We ran r²SCAN on Pb3S2Se (space group C2/c) (-0.8% isotropic strain within the (001) plane) and found that its energy relative to the unstrained cell is 0.892 meV/atom and its mean in-plane stress, positive in tension is -0.653 GPa. We ran HSE on WTa2V3C3 (space group P3m1) and found that its calculated band gap is 0.00 eV. We ran r2SCAN+D3(BJ) on SnTiHf2Se8 (space group C2/m) (remark: doubtful: the cell and its end members may not have kept one structure) and found that its energy of mixing from HfSnSe4 and HfTiSe4 in the P-3m1 structure is 25.25 meV/atom. When SnAl2In (space group Fm-3m) (constrained to the InGa2Sn lattice) is calculated with AM05 (remark: doubtful), the density of states within about 0.2 eV of the Fermi level is 0.454 states/eV per atom and the mean Fermi velocity is 11.91 10⁵ m/s. We ran DFT-LDA on Y2TeSeH2 (space group P-6m2) and found that its electron effective mass is 0.23 electron masses. We ran r²SCAN on ordered In0.8Al0.2Sb (space group R3m) and found that its volume is 34.0 Å³ per atom. When Ga3Rh6Zr2Hf (space group Immm) (at a pressure of 2.5 GPa) is calculated with r²SCAN (remark: without LO-TO splitting), the highest zone-center phonon is 230 cm⁻¹. As measured, SrCN2 (R-3m) at ambient pressure has a volume of 17.12 Å³/atom (293 K, diffraction). When β-SrCN2 (at a pressure of 4 GPa) is calculated with TPSS, the volume is 16.4 Å³ per atom. We ran MACE-MPA-0 (machine-learned potential) on Al5Ga2As4Sb3 (space group R3m) and found that its lowest optical phonon at the zone centre (negative if imaginary) is 29.23 cm⁻¹. We ran DD-PBE0+SOC on ordered Hg0.25Zn0.75S0.5Se0.5 (space group Pm) (+3% [100] uniaxial strain, lateral dimensions fixed) and found that its calculated smallest direct gap is 1.567 eV. We ran PET-OMat-S (machine-learned potential) on Ag2CuSbS4 (space group I-42m) and found that its lowest optical phonon at the zone centre (negative if imaginary) is 46.81 cm⁻¹, its mean lattice thermal conductivity at 300 K is 1.311 W/(m K), its lattice thermal conductivity across the c axis at 300 K is 1.392 W/(m K), its lattice thermal conductivity along the c axis at 300 K is 1.149 W/(m K) and its mean lattice thermal conductivity at 300 K with a single isotope of each element is 1.314 W/(m K). When Rb2MnI4 (space group I4/mmm) (-2.25% biaxial strain in the (001) plane, other dimensions held) is calculated with MACE-MPA-0 (machine-learned potential), the highest zone-centre vibration of the computed cell is 162.6 cm⁻¹, the energy relative to the unstrained cell is 5.261 meV/atom and the mean in-plane stress, positive in tension is -0.836 GPa.